DFT (r2SCAN) predicts that the (100) surface of Zn2SnGeN4 [Pc] has a γ_surf of 1.7 J/m2. the Boltzmann equation for a metal (r2SCAN, scaled by Ziman's formula, with PBEsol's spin-orbit correction) gives tetragonal InSc2Sn3 [I41/amd, tetragonal] a r2SCAN Ziman electron-phonon resistivity at 77 K, SOC-corrected where applicable of 4.15 micro-ohm cm. hybrid DFT (HSE06) predicts that Mg2Si5N8 [Cc] has a formation energy per atom of -1.2 eV/atom. r2SCAN+U predicts that Tl2MoF5 [C2/c] has a total magnetic moment per atom of 0.0 μ_B/atom. DFT (r2SCAN) gives tetragonal ordered Cd0.2Zn0.8S [I-4, tetragonal] a shear modulus of 31 GPa and an elastic modulus of 81 GPa. DFT (r2SCAN) gives 4H-ZnS [P63mc] a cell volume per atom of 20 Å3/atom. Measurements on it find a volume of 19.81 Å³/atom (4-layer polytype, diffraction). r2SCANh gives orthorhombic AlInO4Zn [Cmcm, orthorhombic] a cell volume per atom of 11 Å3/atom. DFT (r2SCAN) predicts that Hg2Cd2ZnTe5 [C2] has a cell volume per atom of 34 Å3/atom. DFT (r2SCAN) gives zinc-blende BP [F-43m] a cell volume per atom of 12 Å3/atom. As measured, BP (F-43m) has a volume of 11.77 Å³/atom (diffraction). DFT (r2SCAN) predicts that tetragonal As2Pd2Sr [I4/mmm, tetragonal] has a total magnetic moment per atom of 0.0 μ_B/atom. r2SCANh predicts that tetragonal CaCdP4Si2 [I-4, tetragonal] (remark: without LO-TO splitting) has a top zone-centre optical mode of 514 1/cm. DFT (r2SCAN) predicts that trigonal As2SSc3 [P-3m1, trigonal] has an RMS Fermi velocity vF,rms of 6.87 10⁵ m/s, an a-axis plasma energy ħω_p of 4.34 eV, a plasma frequency for light polarized along b of 4.34 eV and a c-axis plasma energy ħω_p of 4.11 eV.